Computed values

When CeOSe (F4̄3m, no. 216) is calculated with PBE, the hole effective mass (harmonic mean over directions) is 1.246 m₀.

We ran PBEsol on Pd₂Pt₂Fe₃Mn (Pmmm, no. 47) and found that its net spin moment is 1.65 μB per atom.

We ran PET-OMat-S (machine-learned potential) on GeAs2S2Te2 (Imm2) and found that its lowest zone-center optical phonon frequency (negative if imaginary) is -162.9 1/cm.

We ran PET-OMAD-S (machine-learned potential) on Bi2Te3-type In₂Te₃ (remark: doubtful: it includes the strain energy of another functional's geometry) and found that its formation enthalpy is -0.25 eV/atom. Experimentally, In2Te3 (F-43m) has a formation enthalpy of -47 kcal/mol (298 K).

We ran r²SCAN on Ti₈CN₃ (P2/m, no. 10) (under uniaxial strain of +4.5% in the [010] direction) and found that its V/N is 12.8 Å³ per atom.

We ran PBE on AlInO₃ (R3c, no. 161) (+2.25% isotropic strain within the (0001) plane) (remark: without LO-TO splitting) and found that its maximum zone-center phonon frequency (no LO-TO splitting) is 626 1/cm.

We ran GFN1-xTB (tight binding) on ZrSSe (C2/m) (+1.5% uniaxial strain along [010], other dimensions held) (remark: doubtful: it relaxed to a cell whose proportions differ from the given one's by over 8%) and found that its lowest zone-center optical phonon frequency (negative if imaginary) is 50.09 1/cm.

When ordered Cd₀.₂₅Hg₀.₂₅Zn₀.₅S (Cm, no. 8) (-3% biaxial strain in (100), no Poisson relaxation) is calculated with HSE06@PBE, the computed band gap is 1.96 eV.

We ran PBEsol on In₄AuPt (R3̄m, no. 166) (+2.25% biaxial strain in (0001), no Poisson relaxation) and found that its mean NN distance is 2.789 Å, its shortest Pt–X distance (X in the first shell) is 2.746 Å and its distance from platinum to the furthest atom in its first coordination sphere is 2.817 Å.

We ran PBEsol on Ni₂PdCo (Pmm2, no. 25) (+1.2% isotropic strain within the (010) plane) and found that its a-axis lattice constant is 2.592 Å, its b-axis length is 4.054 Å, its unit-cell parameter c is 4.482 Å, its ρ_calc is 9.970 g/cm³, its mean NN distance is 2.484 Å and its shortest Ni–X distance (X in the first shell) is 2.462 Å.

When Ru₃NbO₈ (Cmmm, no. 65) (under an applied pressure of 2 GPa) is calculated with PBE, the distance from ruthenium to the furthest atom in its first coordination sphere is 2.026 Å and the (V − V_0)/V_0 is -0.812 %.

When ordered Cd₀.₅Zn₀.₅Se (P3m1, no. 156) is calculated with HSE06@PBE, the computed band gap is 1.60 eV. In experiments on Cd0.5Zn0.5Se (alloy, F-43m), the band gap is 2.1 eV (experimental value quoted from Adachi's 2009 compilation).

When In₃Lu (Pm3̄m, no. 221) (keeping the LaIn₃ lattice) is calculated with PBEsol, the computed band gap is 0.00 eV. As measured, unstrained In3Lu (AuCu3 type, Pm-3m) has a band gap of 0 eV (a metal, no gap).

When AlB₃N₄ (Pm, no. 6) (under uniaxial strain of +2% in the [100] direction) is calculated with GW (G0W0 from PBEsol), the computed direct band gap is 4.902 eV.

We ran PET-MAD-S 1.6+D3(BJ) (machine-learned potential) on BaCaTi2O6 (P4/mmm) (+0.5% biaxial strain in the (001) plane) and found that its ΔE vs. the undeformed cell is 0.691 meV/atom and its mean biaxial stress (tension positive) is 1.854 GPa.

When ordered In₀.₅Ga₀.₅AlO₃ (R3, no. 146) (+1.6% isotropic strain within the (0001) plane) is calculated with MACE-MPA-0+D3(BJ) (machine-learned potential), the V/N is 10.0 Å³ per atom.

When Ti3NbN4 (I4/mmm) is calculated with PBE, the V/N is 9.9 Å³ per atom.

When GdPtSn2 (P4/mmm) is calculated with MACE-MPA-0 (machine-learned potential), the shear modulus (VRH average) is 30.98 GPa, the isotropic Young's modulus in the Voigt–Reuss–Hill (VRH) scheme is 82.51 GPa, the elastic constant C11 is 111.8 GPa, the elastic constant C12 is 71.01 GPa, the elastic constant C13 is 65.91 GPa and the elastic constant C33 is 107.2 GPa.

We ran PBE on Ga₂InSc₂Y₂N₇ (Imm2, no. 44) and found that its hole effective mass (harmonic mean over directions) is 0.441 m₀.

We ran PBE on NiPt (Pm-3m) and found that its formation enthalpy is -0.02 eV/atom. Experiment gives NiPt (P4/mmm) a formation enthalpy of -19 kJ/mol (298 K, calorimetry).

When PtTi₃ (Pm3̄n, no. 223) (under uniaxial strain of +3% in the [111] direction) is calculated with PBE, the V/N is 16.2 Å³ per atom. Experiment gives unstrained PtTi3 (Pm-3n) a volume of 15.91 Å³/atom (diffraction).

We ran LDA on CrFeCN (P3m1) (-1.6% biaxial strain in the (0001) plane) and found that its net spin moment is 0.52 μB per atom.

We ran PBE+D3(BJ) on Hf2P3I3 (Pm) (+0.8% biaxial strain in the (001) plane) and found that its density of electronic states g(E) within roughly 0.2 eV on either side of the Fermi level is 0.188 states/eV per atom, its ΔE vs. the undeformed cell is 0.657 meV/atom and its mean biaxial stress (tension positive) is 0.579 GPa.

When Cu2ZnSiS4 (I-4) (on the lattice of Cu2ZnSiSe4) is calculated with PBEsol, the computed band gap is 0.74 eV. In the lab, unstrained Cu2ZnSiS4 (phase not stated) shows an optical gap of 3.25 eV (300 K, unpolarized, absorption).